DFT results

PET-OMat-S (machine-learned potential) predicts that Ta4MoWC2N4 in Cm has a cell volume per atom of 10.8 Å³ per atom.
GGA-PBEsol predicts that In₅PAs₄ in R3m, no. 160 has a cell volume per atom of 27.7 Å³ per atom.
LDA predicts that Al₃InO₆ in R3, no. 146 has a cell volume per atom of 9.2 Å³ per atom.
GGA-PBE gives WC-type HfS a cell volume per atom of 17.2 Å³ per atom.
PET-OMAD-S+D3(BJ) (machine-learned potential) gives β-GaS in P6₃/mmc, no. 194 a cell volume per atom of 20.2 Å³ per atom. Experiment gives GaS (P63/mmc) a volume of 21.57 Å³/atom (diffraction).
RPBE predicts that zinc-blende AgI has a cell volume per atom of 39.9 Å³ per atom. In the lab, it shows a volume of 34.31 Å³/atom (diffraction).
PET-OMAD-S (machine-learned potential) predicts that Ca₄SiI₃Br in P4̄3m, no. 215 has a cell volume per atom of 39.4 Å³ per atom.
GGA-PBEsol predicts that Sr₃P₄ in Fdd2, no. 43 has a cell volume per atom of 25.1 Å³ per atom. When it is measured, the volume is 25.90 Å³/atom (diffraction).
PET-MAD-S 1.6 (machine-learned potential) predicts that PbSi₅Ge₆ in Cm, no. 8 has a cell volume per atom of 22.9 Å³ per atom.
LDA gives ScAl₂InN₄ in Pmmm, no. 47 a cell volume per atom of 10.1 Å³ per atom.
LDA gives Ca₃MgOF₆ in Pmn2₁, no. 31 a cell volume per atom of 13.0 Å³ per atom.
EAM (force field) predicts that gamma-CuTi-type TiAg has a cell volume per atom of 17.7 Å³ per atom. Experiment gives TiAg (P4/mmm) a volume of 17.17 Å³/atom (diffraction).
MACE-MPA-0 (machine-learned potential) predicts that Pb2SnSe3 in I4/mmm has a cell volume per atom of 29.4 Å³ per atom.
GGA-PBEsol predicts that Ba₃B₆Ge₂O₁₆ in P1̄, no. 2 has a cell volume per atom of 11.9 Å³ per atom. In experiments on Ba3B6Ge2O16 (P-1), the volume is 11.74 Å³/atom (293 K, diffraction).
SevenNet-l3i5 (machine-learned potential) gives Cs₂ZrPAs in Immm, no. 71 (remark: doubtful: it relaxed to a cell whose proportions differ from the given one's by over 8%) a cell volume per atom of 44.3 Å³ per atom.
r²SCAN predicts that GaB5Sb5As in Cm has a cell volume per atom of 18.8 Å³ per atom.
GGA-PBE gives Co₂GeSi in C2/m, no. 12 a cell volume per atom of 12.8 Å³ per atom.
LDA predicts that orthorhombic MgSiN₂ in Pna2₁, no. 33 has a cell volume per atom of 10.4 Å³ per atom.
LDA gives wurtzite GaP in P63mc a cell volume per atom of 20.1 Å³ per atom. Measurements on GaP (F-43m) find a volume of 20.24 Å³/atom (diffraction).
AM05 predicts that rutile WO₂ has a cell volume per atom of 11.0 Å³ per atom. Experiment gives WO2 (P21/c) a volume of 11.09 Å³/atom (diffraction).
r²SCAN+rVV10 predicts that Pb₃Sn₃S₃Te₂Se in Cm, no. 8 has a cell volume per atom of 28.3 Å³ per atom.
GGA-PBEsol predicts that Zn₈Se₃STe₄ in I4̄m2, no. 119 has a cell volume per atom of 24.7 Å³ per atom.
GGA-PBE predicts that Cd3SeTe2 in P3m1 has a cell volume per atom of 34.0 Å³ per atom.
GGA-PBE gives NaGaSSe in P3m1, no. 156 a cell volume per atom of 20.7 Å³ per atom.
PET-OMat-S (machine-learned potential) predicts that LaIn in I4/mmm has a cell volume per atom of 30.7 Å³ per atom.
GGA-PBEsol predicts that Al₃Ag in Pm3̄m, no. 221 has a cell volume per atom of 16.4 Å³ per atom.
PBE+D3(BJ) predicts that Bi₂Se₃ in C2/m, no. 12 has a cell volume per atom of 28.2 Å³ per atom. When Bi2Se3 (R-3m) is measured, the volume is 28.38 Å³/atom (diffraction).
GGA-PBEsol predicts that Li2Sc2TeSe3 in R3m has a cell volume per atom of 27.2 Å³ per atom.
LDA predicts that InGa₄Sb₅ in Cm, no. 8 has a cell volume per atom of 29.0 Å³ per atom.
GGA-PBE gives pyrochlore La₂Ti₂O₇ a cell volume per atom of 13.1 Å³ per atom. In experiments on La2Ti2O7 (P21), the volume is 12.65 Å³/atom (diffraction).
PET-MAD-S 1.6 (machine-learned potential) gives SiC in Pm, no. 6 a cell volume per atom of 10.8 Å³ per atom. Experimentally, SiC (51-layer polytype, R3m) has a volume of 10.34 Å³/atom (diffraction).
r²SCAN predicts that KBiS2 in R-3m has a cell volume per atom of 27.3 Å³ per atom. When it is measured, the volume is 27.18 Å³/atom (293 K, diffraction).